RuNaRb₂F₆ (No. 225) by r2SCAN -> volume 15.4 Å³/atom
C10H12BrNO3 (P21) by r²SCAN+rVV10 -> volume 9.5 Å³/atom
Ru₃Cr (No. 44) by r2SCAN -> volume 13.4 Å³/atom
V2WOs (Fm-3m) by r2SCAN -> volume 13.9 Å³/atom
Mg₂Na₃SbSe₆ (No. 12) by r2SCAN -> volume 23.3 Å³/atom
Dy₂GeAt₂ (No. 166) by r²SCAN+rVV10 -> volume 33.5 Å³/atom
Al₅Ni₂La (No. 71) by r2SCAN -> volume 17.0 Å³/atom
MgNa₂Se₂ (No. 72) by r²SCAN+rVV10 -> volume 24.9 Å³/atom
YRu3B2 (P6/mmm) by r2SCAN -> volume 13.1 Å³/atom [expt.: volume = 13.13 Å³/atom (diffraction)]
BiInNi₂Ti₂ (No. 122) by r2SCAN -> volume 17.8 Å³/atom
EuPt4Hg (F-43m) by r2SCAN -> volume 18.5 Å³/atom
Cr₅W₄V (No. 123) by r2SCAN -> volume 13.5 Å³/atom
CuRb₂Br₂Cl₂ (No. 64) by r²SCAN+U+rVV10 -> volume 29.5 Å³/atom [expt.: volume = 30.52 Å³/atom (diffraction)]
C₁₂H₁₂ClFN₂O₃ (No. 2) by r²SCAN+rVV10 -> volume 9.8 Å³/atom
ZrTa2C2 (Immm) by r2SCAN -> volume 13.9 Å³/atom
CrScBi₂O₆ (No. 14) by r²SCAN+U -> volume 12.3 Å³/atom